monoclinic La₂SiO₅ in C2/c, ε_biax = -3% in the (001) plane | r²SCAN+SOC | cell volume per atom 15.5 A^3/atom
cubic Ni₃Si in Fm3̄m | SCAN+rVV10 | cell volume per atom 10.3 A^3/atom
monoclinic Rb₂InGaAs₂O in Cm, at 2 gigapascals | PET-OMAD-S+D3(BJ) (machine-learned potential) | cell volume per atom 22.8 A^3/atom
rhombohedral Cd₃Be₂Se₄Te in R3m | HSE06 | cell volume per atom 25.2 A^3/atom
B2Se3 in P3121 | r²SCAN+rVV10 | cell volume per atom 21.4 A^3/atom
MoN in F-43m | r²SCAN | cell volume per atom 12.4 A^3/atom [experiment: MoN (P63mc): volume = 10.01 Å³/atom (diffraction)]
cubic Co₂NiAl in Fm3̄m, -0.8% axial strain in the [111] direction | SCAN (remark: doubtful) | cell volume per atom 10.9 A^3/atom
rhombohedral VSi₄C₅ in R3m | MACE-MPA-0 (machine-learned potential) | cell volume per atom 10.8 A^3/atom
triclinic C₃F₆ in P1̄, at 1 gigapascals | r²SCAN+D3(BJ) | cell volume per atom 11.4 A^3/atom
B2ClBr5 in Pm, at 2 GPa | r²SCAN+D3(BJ) | cell volume per atom 25.4 A^3/atom
orthorhombic BaMgInGa₂ in F222 | PBEsol | cell volume per atom 24.7 A^3/atom
rhombohedral HfTa₂VC₃ in R3m | BEEF-vdW | cell volume per atom 12.3 A^3/atom
rhombohedral Mn₄Co₈Pb₃Si in R3̄m | PET-OMat-S (machine-learned potential) | cell volume per atom 13.4 A^3/atom
Na2Ga2GeSn in P-6m2 | HSE06 | cell volume per atom 21.4 A^3/atom
trigonal Cd₅MgSSe₅ in P3m1 | LDA | cell volume per atom 26.1 A^3/atom
tetragonal ZrPd₅In in P4/mmm | LDA | cell volume per atom 16.6 A^3/atom